Computed values

LiUO$_3$ (No. 161); r2SCAN+U; largest atomic moment: 0.93 μB; magnetisation: 0.00 T; lead of parallel spins over the best other order: -7 meV per magnetic atom
GaAl$_2$C (No. 194); DFT-r2SCAN; shear modulus: 57 GPa; Young's modulus: 147 GPa
RbHfF$_5$(001) slab (No. 64); DFT-r2SCAN; surface energy: 0.3 J/m2
ordered MoTe$_{0.5}$Se$_{1.5}$ (No. 156); an independent-particle absorption spectrum (r2SCAN, shifted to HSE06's gap); computed height of the onset of absorption above the band gap: 0.58 eV; birefringence at 589 nm: 1.025; refractive index at 589 nm: 4.49
delafossite AgAlO2 (R-3m); DFT-HSE06; computed band gap: 2.8 eV; vs experimental value: band gap 3.2 eV (3-layer polytype, powder, diffuse reflectance)
LaMnGaO$_5$(201) slab (No. 55); r2SCAN+U; surface energy: 1.2 J/m2
Sr$_7$TiN$_6$ (No. 60); DFT-r2SCAN; shear modulus: 39 GPa; Young's modulus: 98 GPa
BeP2 (C2/c); phonons at Γ and the response to a field (r2SCAN); static permittivity, as AMSET was given it: 9.3; polar phonon's effective energy: 71 meV